Fe$_6$ScGe$_4$ (space group R$\bar{3}$m, No. 166) by DFT-r2SCAN (remark: not the ground state) → lattice constant a 5.090 Å, lattice constant c 20.16 Å [experiment: a = 5.071 Å (295 K, powder X-ray diffraction)]